Computed values

| compound | symmetry | case | observed | method | remark | calculated band gap [eV] |
|---|---|---|---|---|---|---|
| RbMgP (rubidium magnesium phosphide) | P4/nmm | - | - | LDA | - | 1.29 |
| NbRb3Se3Te | R3m | - | - | DD-r2SCANH | - | 3.41 |
| Zn2GeSiN4 | I-42m | - | - | GW (G₀W₀@r2SCAN) | - | 3.34 |
| Cs2AuAs (cesium gold arsenide) | Cmcm | (001) biaxial strain, ε_∥ = +1.5%, ε_⊥ = 0 | - | AM05 | - | 0.91 |
| Mn3VSe8 (manganese vanadium selenide) | P-3m1 | - | - | HSE06 | - | 0.00 |
| Xe | P6_3/mmc | pressure: 3 GPa | Xe (fcc, Fm-3m) at ambient pressure: band gap 9.3 eV | HSE06+D3 | - | 7.61 |
| Ge6S2Se3Te | P2/m | - | - | mBEEF | doubtful: so small a gap may close between the k-points | 0.07 |
| Mn-Fe-Al compound MnFe2Al | Fm-3m | keeping the MnFe2Ga lattice | - | HSE06 | - | 0.00 |
| SrBaTi2N4 (strontium barium titanium nitride) | P4mm | - | - | DD-RSH-CAM | - | 1.99 |
| Na4GaI5 (sodium gallium iodide) | C2/m | - | - | WC | - | 2.98 |
| CrTiSi4C6 | Pmm2 | - | - | r²SCAN | - | 0.00 |
| SbSO3F | P2_1/m | - | - | r²SCAN | - | 4.18 |
| BaAs3 | C2/m | -0.8% biaxial strain in the (001) plane | - | HSE12s+SOC | - | 0.00 |
| monoclinic BaCO3 | - | pressure: 4 GPa | - | HSE06 | - | 6.39 |
| NiTaO4 (nickel tantalum oxide) | F222 | keeping the FeTaO4 lattice | - | r2SCAN+rVV10 | - | 0.00 |
| Cd2Si2P3As | C2 | keeping the Mg2Si2P3As lattice | - | HSE06 | - | 1.75 |
| C | Fd-3m | +3.38% shear strain between [001] and [110] | unstrained C (diamond, Fd-3m): band gap 5.5 eV (bulk) | GW (G₀W₀@HSE06) | - | 5.80 |
| TiGeO4 | I-4m2 | (001) biaxial strain, ε = +2% | - | GLLB-SC | - | 4.42 |
| Ni-In compound Ni3In | Pm-3m | under uniaxial strain of +2.4% in the [001] direction, other dimensions fixed | unstrained Ni3In (P63/mmc): band gap 0 eV (a metal, no gap) | HSE06 | - | 0.00 |
| W-Fe compound W3Fe5 | P4/mmm | pressure: 1.5 GPa | - | WC | - | 0.00 |
| Sr2Ba2P2O | I4/mmm | (001) biaxial strain, ε = -1% | - | GW (G₀W₀@r2SCAN) | - | 1.46 |
| InPS3 | Immm | - | - | M06 | doubtful: the run may have ended in a false, metastable or unconverged electronic or spin state | 3.16 |
| CdZnSn2O6 (cadmium zinc tin oxide) | R3 | keeping the CoZnSn2O6 lattice | - | HISS | - | 4.68 |
| ZrNb3N4 (zirconium niobium nitride) | Pm-3m | - | - | HSE06 | - | 0.00 |
| In4GaAs5 | Imm2 | on the lattice of In4GaP5 | In0.8Ga0.2As (alloy, zinc blende, F-43m): band gap 0.51 eV (film, 300 K, photoluminescence) | r²SCAN | - | 0.73 |
| LaV2CoIr | Cmcm | - | - | HSE06 | - | 0.00 |
| MoN (molybdenum nitride) | P6_3/mmc | -0.75% uniaxial strain parallel to [0001] | unstrained MoN (phase not stated): band gap 0 eV (a metal, no gap) | HSE12 | - | 0.00 |
| Ba3V2O8 (barium vanadium oxide) | R-3m | -0.75% uniaxial strain parallel to [1-100] | unstrained Ba3V2O8 (R-3m): optical gap 3.57 eV (powder, diffuse reflectance edge) | HSE06 | - | 5.38 |
| Nb-Hf compound Nb8Hf | I4/mmm | keeping the Nb8V lattice | - | HSE06 | - | 0.00 |
| ferroelectric TaLiO3 | - | (10-10) biaxial strain, ε = -1.6% | unstrained TaLiO3 (near-stoichiometric ferroelectric TaLiO3, R3c): optical gap 4.7 eV (UV-visible-NIR absorption) | r2SCAN+D3(BJ) | - | 4.38 |
| Sr-Pd-Ag compound Sr2PdAg | R3m | - | - | HSE06 | - | 0.00 |
| KLiTlSb (potassium lithium thallium antimonide) | R3m | keeping the RbLiTlSb lattice | - | HSE12 | - | 0.79 |